{"compound": "CaAl2Si2-type Mg2BaAs2", "space_group": "P-3m1, trigonal", "method": "DD-RSH-CAM", "theoretical bandgap energy [eV]": 1.71}
{"compound": "tetragonal BaCa2PBi", "space_group": "P4mm, tetragonal", "method": "r2SCAN", "remark": "doubtful", "hole conductivity effective mass (directional harmonic mean) [m0]": 0.906}
{"compound": "rhombohedral ZnCuCa2", "space_group": "R3m, rhombohedral", "method": "optPBE-vdW", "N(E) within ~0.2 eV of E_F [states/eV per atom]": 0.681, "mean Fermi speed [10⁵ m/s]": 5.032}
{"compound": "cubic AuSbSn", "space_group": "F-43m, cubic", "method": "WC", "average volume per atom [Å3/atom]": 26.0}
{"compound": "monoclinic MoLi2OF5", "space_group": "Cm, monoclinic", "method": "vdW-DF2", "largest local spin magnetic moment μ_spin [μB]": 0.801}
{"compound": "HfTiAg", "space_group": "P4/nmm", "method": "HISS+SOC", "N(E) within ~0.2 eV of E_F [states/eV per atom]": 0.291}
{"compound": "PdRhO2 delafossite", "system": "uniaxial strain ∥ [11-20]: -1%", "method": "PBEsol", "softest optical mode frequency at q = 0 (negative if unstable) [1/cm]": 144.6}
{"compound": "tetragonal TiMgBaSe4", "space_group": "P4/nbm, tetragonal", "method": "PBEsol", "softest optical mode frequency at q = 0 (negative if unstable) [1/cm]": 28.76, "one-third of the trace of the high-frequency dielectric tensor": 5.487, "zero-frequency electronic refractive index (directional average)": 2.342, "birefringence Δn (n_e − n_o)": -0.070}
{"compound": "rhombohedral Na2SiSeO6", "space_group": "R3, rhombohedral", "method": "r2SCAN+D4", "static dielectric constant ε_0": 7.4}
{"compound": "cubic PtHfSi", "space_group": "F-43m, cubic", "method": "PBEsol", "formation energy [eV atom⁻¹]": -1.05}
{"compound": "cubic Be4Te3O", "space_group": "P-43m, cubic", "method": "N12-SX", "average volume per atom [Å3/atom]": 17.4}
{"compound": "TiO2-II", "system": "uniaxial strain ∥ [010]: +2.4%", "method": "r2SCAN+D3(BJ)-ATM", "average volume per atom [Å3/atom]": 10.3, "experimental value": "unstrained TiO2 (P42/mnm): volume 10.38 Å³/atom (diffraction)"}
{"compound": "Al4AsSe3", "space_group": "I4/mmm", "method": "SevenNet-0 (machine-learned potential)", "formation energy [eV atom⁻¹]": -0.35}
{"compound": "tetragonal PdBi2", "space_group": "I4/mmm, tetragonal", "method": "HSE06", "remark": "without LO-TO splitting", "highest-frequency Γ mode without LO–TO splitting [1/cm]": 102}
{"compound": "trigonal MoTi2C2Si", "space_group": "P3m1, trigonal", "method": "HSE03", "average volume per atom [Å3/atom]": 11.8}
{"compound": "rhombohedral ordered W0.5Mo0.5O3", "space_group": "R3m, rhombohedral", "system": "at 2 gigapascals", "method": "revPBE0", "theoretical bandgap energy [eV]": 4.28}